{"compound": "CdZn5S3Se3", "space_group": "P3m1", "method": "Stillinger-Weber (force field)", "atomic volume [A^3/atom]": 22.2}
{"compound": "BaMnO3", "space_group": "P63mc", "method": "PBEsol", "atomic volume [A^3/atom]": 13.4, "experiment": "BaMnO3 (P63/mmc): volume = 13.54 Å³/atom (diffraction)"}
{"compound": "A15 Zr3Au", "system": "+1% (110) biaxial strain", "method": "EAM (force field)", "atomic volume [A^3/atom]": 23.1, "experiment": "unstrained Zr3Au (Pm-3n): volume = 20.64 Å³/atom (diffraction)"}
{"compound": "Ag3BO3", "space_group": "R32, #155", "system": "-1.2% strain applied along the [0001] axis", "method": "r²SCAN", "atomic volume [A^3/atom]": 13.3, "experiment": "unstrained Ag3BO3 (R32): volume = 13.59 Å³/atom (diffraction)"}
{"compound": "Pt", "space_group": "Fm-3m, #225", "method": "r²SCAN", "atomic volume [A^3/atom]": 15.3, "experiment": "volume = 15.08 Å³/atom (diffraction)"}
{"compound": "In2AlAs2Sb", "space_group": "P3m1", "method": "PBE", "atomic volume [A^3/atom]": 29.8}
{"compound": "lead ruthenium oxide (PbRu3O8)", "space_group": "Cmmm, #65", "system": "-1.5% (001) biaxial strain", "method": "PBE", "atomic volume [A^3/atom]": 11.4}
{"compound": "cubic BaZrO3", "system": "at 6 GPa", "method": "PBEsol", "atomic volume [A^3/atom]": 14.2, "experiment": "BaZrO3 (Pm-3m) at ambient pressure: volume = 14.73 Å³/atom (diffraction)"}
{"compound": "Mg3Zn2O5", "space_group": "C2/m", "system": "+3% uniaxial strain along [001]", "method": "rigid-ion Morse (force field)", "atomic volume [A^3/atom]": 9.5}
{"compound": "Ba2BiTaO6", "space_group": "Pmm2", "method": "rVV10", "atomic volume [A^3/atom]": 18.1}
{"compound": "lanthanum indium oxide (LaInO3)", "space_group": "P3m1, #156", "method": "rSCAN", "atomic volume [A^3/atom]": 14.5, "experiment": "LaInO3 (Pnma): volume = 13.97 Å³/atom (295 K, diffraction)"}
{"compound": "FeMoPSb", "space_group": "Pm, #6", "method": "vdW-DF-C09", "remark": "doubtful", "atomic volume [A^3/atom]": 15.5}
{"compound": "neighborite (NaMgF3)", "method": "r2SCAN+rVV10", "atomic volume [A^3/atom]": 11.0, "experiment": "volume = 11.20 Å³/atom (175 K, diffraction)"}
{"compound": "bismuth vanadium oxide (BiVO4)", "space_group": "Cmmm, #65", "method": "LDA", "atomic volume [A^3/atom]": 12.5, "experiment": "BiVO4 (Pbcn): volume = 13.46 Å³/atom (diffraction)"}
{"compound": "TiNbO4", "space_group": "Cmmm", "method": "MACE-MPA-0 (machine-learned potential)", "atomic volume [A^3/atom]": 11.5}
{"compound": "gallium aluminum arsenide (Ga2AlAs3)", "space_group": "P3m1, #156", "system": "+0.8% (0001) biaxial strain", "method": "PBE", "atomic volume [A^3/atom]": 24.0}
{"compound": "sphalerite ZnTe", "method": "SevenNet-l3i5 (machine-learned potential)", "atomic volume [A^3/atom]": 29.6, "experiment": "volume = 28.08 Å³/atom (diffraction)"}
{"compound": "MnCoTe2", "space_group": "Pmma", "system": "-1% biaxial strain in the (001) plane", "method": "PBEsol", "atomic volume [A^3/atom]": 17.5}
{"compound": "ordered WS0.75Se1.25", "space_group": "P3m1, #156", "method": "PBE+D3(BJ)", "atomic volume [A^3/atom]": 18.9}
{"compound": "MnP-type MoAs", "space_group": "Pnma, #62", "method": "PET-OMat-S (machine-learned potential)", "atomic volume [A^3/atom]": 16.5}
{"compound": "CdZnS2", "space_group": "R3m", "method": "PET-OMAD-S (machine-learned potential)", "atomic volume [A^3/atom]": 21.9}
{"compound": "ruthenium molybdenum silicide (RuMo2Si6)", "space_group": "P-3m1, #164", "system": "at 6 GPa", "method": "MACE-MPA-0 (machine-learned potential)", "atomic volume [A^3/atom]": 14.3}
{"compound": "CuInSnO4", "space_group": "Pmc21", "system": "at 7.5 GPa", "method": "PBEsol", "atomic volume [A^3/atom]": 11.3}
{"compound": "zinc-blende ZnSe", "space_group": "F-43m, #216", "method": "PBE", "atomic volume [A^3/atom]": 23.6, "experiment": "volume = 22.55 Å³/atom (diffraction)"}